First-principles data

r2SCAN run on orthorhombic strontium palladium germanide (Sr4Pd3Ge) (No. 38) finished: volume = 28.3 Å³/atom
r²SCAN+rVV10 run on rhombohedral rubidium uranium iodide (RbUI6) (No. 148) finished: volume = 43.8 Å³/atom
r²SCAN+rVV10 run on hexagonal close-packed zinc metal, nonmagnetic calculation finished: volume = 14.1 Å³/atom [lab value: Zn (P63/mmc): volume 15.21 Å³/atom (diffraction)]
r2SCAN run on La2Pd2O7 (Fd-3m) finished: volume = 13.2 Å³/atom
r²SCAN+rVV10 run on orthorhombic intermetallic SrNiSn4 (No. 63) finished: volume = 24.2 Å³/atom
r²SCAN+rVV10 run on tetragonal dizinc stannate (Zn2SnO4) (No. 122) finished: volume = 12.1 Å³/atom
r²SCAN+D4 run on BiAsTe3 (Pnma) finished: volume = 33.4 Å³/atom
r²SCAN+D4 run on tetradymite-type Sb2Te2Se (R-3m) finished: volume = 33.7 Å³/atom [lab value: volume 30.32 Å³/atom (302 K, diffraction)]
PBEsol run on Hf3GaN (Cmcm) finished: volume = 16.0 Å³/atom
r2SCAN run on tetragonal barium vanadium oxide (Ba3V2O7) (No. 139) finished: volume = 13.8 Å³/atom
r2SCAN run on orthorhombic nickel rhodium sulfide (Ni2RhS4) (No. 74) finished: volume = 15.5 Å³/atom
r2SCAN run on orthorhombic titanium palladium oxide (Ti3PdO) (No. 63) finished: volume = 13.6 Å³/atom
r²SCAN+rVV10 run on rhombohedral intermetallic Ca3Pt8Hg (No. 160) finished: volume = 18.2 Å³/atom
HSE06+D3 run on tetragonal Ag2CdSiS4 (No. 121) finished: volume = 21.5 Å³/atom
r2SCAN run on triclinic zirconium tantalum copper carbide (Zr16Ta8CuC16) (No. 2), nonmagnetic calculation finished: volume = 14.7 Å³/atom
r2SCAN run on triclinic Dy30O43(SO2) (No. 2), nonmagnetic calculation finished: volume = 13.8 Å³/atom
r2SCAN run on Ca2H3Br (P-3m1) finished: volume = 15.0 Å³/atom
HSE06 run on trigonal gallium aluminum oxide (Ga4Al2O9) (No. 165) finished: volume = 9.2 Å³/atom
r²SCAN+rVV10 run on MgZn2S3 (Fdd2) finished: volume = 20.4 Å³/atom
HSEsol run on triclinic Cu8In4Al4OS15 (No. 1), nonmagnetic calculation finished: volume = 19.1 Å³/atom
r²SCAN+rVV10 run on rhombohedral Y6TeO12 (No. 148) finished: volume = 13.5 Å³/atom
r2SCAN run on trigonal rubidium gallium oxide (Rb2Ga4O7) (No. 162) finished: volume = 12.3 Å³/atom
r2SCAN run on hexagonal intermetallic LaIr3Al2 (No. 191) finished: volume = 17.5 Å³/atom
r²SCAN+rVV10 run on orthorhombic K3TeCl (No. 62) finished: volume = 38.1 Å³/atom
r2SCAN run on monoclinic intermetallic Pd7Au5 (No. 12) finished: volume = 16.0 Å³/atom
HSE06 run on CaLa3AlS7 (P63) finished: volume = 24.0 Å³/atom
r2SCAN run on orthorhombic intermetallic Mg2Ag5Sn (No. 55) finished: volume = 18.4 Å³/atom
r²SCAN+rVV10 run on rhombohedral lead nickel tin telluride (Pb24NiSn7Te32) (No. 160) finished: volume = 33.7 Å³/atom
r²SCAN+rVV10 run on trigonal GeSb4Se7 (No. 164) finished: volume = 26.3 Å³/atom
HSE06 run on monoclinic lutetium monosilicate (Lu2SiO5) (No. 15) finished: volume = 13.6 Å³/atom [lab value: Lu2SiO5 (P21/c): volume 12.04 Å³/atom (diffraction)]
r2SCAN run on Ag2HgGeTe4 (I-4) finished: volume = 32.3 Å³/atom
r2SCAN run on trigonal Pd28B12O (No. 156), nonmagnetic calculation finished: volume = 12.3 Å³/atom